DFT results

orthorhombic Y2ScBN4 (Pmm2, #25) by PET-OMat-S (machine-learned potential) → energy of formation -0.92 eV/atom
monoclinic FeGa2P3O12 (C2, #5) by PBE+U → largest spin moment on one atom 4.300 μB
rhombohedral magnesium metatitanate (R-3, #148), on the lattice of CdTiO3 by rev-vdW-DF2 (remark: doubtful) → hole mass (harmonic mean over directions) 2.416 m_e
orthorhombic Ba2LaTaO6 (Pmm2, #25) by PBEsol → energy of formation -3.07 eV/atom
ScZnInO4 (R3m), +1% biaxial strain in the (0001) plane by MACE-MPA-0+D3(BJ) (machine-learned potential) → volume 13.0 Å³/atom
trigonal AlBN2 (P3m1, #156) by PW91 → calculated band gap 4.29 eV
2H-carborundum, -2.25% uniaxial strain along [11-20], other dimensions held by GLLB-SC → calculated smallest direct gap 5.491 eV; vs experiment: unstrained SiC (3C, F-43m): smallest direct gap = 6.0 eV (298 K)
Ti5V3Si8 (Cmmm) by r2SCAN → volume 13.8 Å³/atom
orthorhombic NaCuH2S2 (Pccm, #49) by PBE → energy of formation -0.37 eV/atom
GeCrTe3, two-dimensional crystal, +1.2% biaxial strain in its plane by HSE06 → net moment 0.60 μB/atom
Co (Fm-3m) by PBEsol → density of states within about 0.2 eV of the Fermi level 1.116 states/eV per atom, mean Fermi velocity 3.887 10⁵ m/s, spin polarisation near the Fermi level -73.30 %, shear modulus (Hill average) 121.3 GPa, Young's modulus (Hill average) 312.8 GPa, elastic constant C11 346.3 GPa; vs experiment: Young's modulus = 199.7 GPa (β (fcc), 298 K), C11 = 225 GPa (298 K); Co (P63/mmc): shear modulus = 76.5 GPa
AuAg2In (P3m1), +1.2% biaxial strain in the (11-20) plane by PBE → mean in-plane stress, positive in tension 0.328 GPa
trigonal Al3P2As (P3m1, #156), -3.6% uniaxial strain along [0001], other dimensions held by GW (G0W0 from LDA) → calculated smallest direct gap 2.830 eV
trigonal ScGe2SbSe5 (P3m1, #156) by SCAN → calculated smallest direct gap 0.757 eV
wurtzite aluminium arsenide (P63mc, #186) by PBE → density 3.594 g/cm³, mean distance to the nearest neighbour 2.479 Å, lattice constant a 4.044 Å, lattice constant c 6.648 Å, shortest distance from Al to another atom 2.479 Å; vs experiment: AlAs (F-43m): density = 3.729 g/cm³ (300 K)
tetragonal BFN (P4/mmm, #123) by CHGNet 0.3.0 (machine-learned potential) (remark: not the ground state) → shear modulus (Hill average) 62.33 GPa, Young's modulus (Hill average) 161.2 GPa, elastic constant C11 247.9 GPa, elastic constant C12 90.45 GPa, elastic constant C13 82.96 GPa, elastic constant C33 176.0 GPa